First-principles data

Formula	Space group	Case	Theory	Remark	Result	experiment
tetragonal RuCo2Al3	P4/mmm	-	r²SCAN	-	lattice constant a 2.887 Å; lattice constant c 8.638 Å	-
orthorhombic La2IrPt3Ga4	C222	point defect Pb(Ga) (site 2 of 3), site fraction 1/12	r²SCAN	-	lattice constant a 6.085 Å; lattice constant b 6.091 Å; lattice constant c 10.60 Å; mean distance from the doped site to its 4 nearest neighbours 2.741 Å; change in volume per atom 1.924 %	-
Heusler NbCo2Al	Fm-3m	Si substituting for Al, 1 in 8	PBEsol	-	lattice constant a 5.886 Å; mean distance from the doped site to its 8 nearest neighbours 2.509 Å; change in volume per atom -0.438 %	-
tetragonal NaAcPb2S4	I-4m2	-	HSE06	-	lattice constant a 5.989 Å; lattice constant c 11.89 Å; density 6.171 g/cm³; mean distance to the nearest neighbour 2.963 Å; mean distance from S to its 6 nearest neighbours 2.987 Å	-
Co3Ga	-	(100) film, about 7 Å thick	PBEsol	-	lattice constant a 3.602 Å; lattice constant b 6.772 Å; mean distance to the nearest neighbour 2.407 Å; height between the outermost atoms 5.626 Å	-
tetragonal Ga2Se5	I4/m	-	r²SCAN	-	lattice constant a 7.415 Å; lattice constant c 6.453 Å	-
Fe5Ni6Cu	Cmmm	Au substituting for Ni (next to 2 Cu, 6 Fe and 4 Ni), 1 in 18	PBEsol	-	lattice constant a 3.522 Å; lattice constant b 10.63 Å; lattice constant c 7.052 Å; mean distance from the doped site to its 12 nearest neighbours 2.566 Å; change in volume per atom 1.873 %	-
monoclinic NaZr2VF11	C2/m	point defect Cl(F) (site 4 of 5), site fraction 1/22	r²SCAN	-	lattice constant a 9.337 Å; lattice constant b 6.756 Å; lattice constant c 7.783 Å; mean distance from the doped site to its nearest neighbour 2.394 Å; change in volume per atom 1.968 %	-
RbK2TeH	P4/mmm	Se substituting for Te, 1 in 8	r²SCAN	doubtful: the cells may differ in a second way, such as a distortion that only some of them made, so their differences needn't come from the stated change	lattice constant a 5.390 Å; lattice constant c 5.521 Å; change in volume per atom -0.312 %	-
Cd2HgTe3	-	thin film exposing the (100) face, film thickness ca. 14 Å, Miller–Bravais indices {11-20} in the underlying hexagonal lattice	PBEsol	-	lattice constant a 7.531 Å; lattice constant b 7.942 Å; mean distance to the nearest neighbour 2.777 Å; height between the outermost atoms 11.94 Å	-
orthorhombic gallium vanadate	Cmcm	-	HSE06	-	lattice constant a 5.558 Å; lattice constant b 8.233 Å; lattice constant c 6.043 Å; density 4.436 g/cm³; mean distance to the nearest neighbour 1.737 Å; shortest distance between two atoms 1.634 Å	-
K4OBr2	I4/mmm	Se substituting for Br, 1 in 10	r²SCAN	-	lattice constant a 5.109 Å; lattice constant c 16.57 Å; mean distance from the doped site to its 9 nearest neighbours 3.369 Å; change in volume per atom -0.959 %	-
Zn4O3S	I-42m	-	r²SCAN	-	lattice constant a 4.792 Å; lattice constant c 9.386 Å; density 5.263 g/cm³; mean distance to the nearest neighbour 2.026 Å; shortest distance between two atoms 1.985 Å	-
orthorhombic PtAgCuAl3	Pmm2	point defect Fe(Cu), site fraction 1/4	r²SCAN	-	lattice constant a 4.135 Å; lattice constant b 4.159 Å; lattice constant c 5.982 Å; mean distance from the doped site to its 8 nearest neighbours 2.534 Å; change in volume per atom 0.310 %	-
CaPtSiGe2	I4mm	-	r²SCAN	-	lattice constant a 4.378 Å; lattice constant c 9.913 Å	-
Sr3In2P4	Pnnm	Tl substituting for In, 12.5% Tl	HSE06	-	lattice constant a 6.927 Å; lattice constant b 16.32 Å; lattice constant c 4.303 Å; mean distance from the doped site to its 4 nearest neighbours 2.661 Å; change in volume per atom 0.158 %	-
tetragonal Cs2MoCl4Br2	I4/mmm	-	r²SCAN	-	lattice constant a 7.439 Å; lattice constant c 10.71 Å	-
monoclinic Ca3Ga5	P21/m	-	r²SCAN	-	lattice constant a 4.428 Å; lattice constant b 14.94 Å; lattice constant c 5.792 Å	-
tetragonal AgZn2MnS4	I-42m	point defect In(Zn), site fraction 1/8	r²SCAN	-	lattice constant a 5.442 Å; lattice constant c 11.36 Å; mean distance from the doped site to its 4 nearest neighbours 2.475 Å; change in volume per atom 2.255 %	-
monoclinic MnAl5	P21/m	-	r²SCAN	-	lattice constant a 3.138 Å; lattice constant b 8.332 Å; lattice constant c 6.955 Å	-
CuBC4N4	P-43m	-	HSE06	-	lattice constant a 5.438 Å	a = 5.431 Å (X-ray diffraction)
hexagonal MgHf2C	P63/mmc	point defect Cd(Mg), site fraction 1/8	r²SCAN	-	lattice constant a 3.277 Å; lattice constant c 15.59 Å; mean distance from the doped site to its 12 nearest neighbours 3.262 Å; change in volume per atom -0.557 %	-
HgZn5S3Te3	P3m1	Al substituting for Zn (site 1 of 5), 1 in 15	r²SCAN	-	lattice constant a 4.137 Å; lattice constant c 20.44 Å; mean distance from the doped site to its 4 nearest neighbours 2.421 Å; change in volume per atom 1.186 %	-
tetragonal ordered In0.25Ga0.25Al0.5N	I-4	point defect Hg(Al) (site 1 of 2), site fraction 1/8	r²SCAN	-	lattice constant a 4.587 Å; lattice constant c 9.263 Å; mean distance from the doped site to its 4 nearest neighbours 2.221 Å; change in volume per atom 3.248 %	-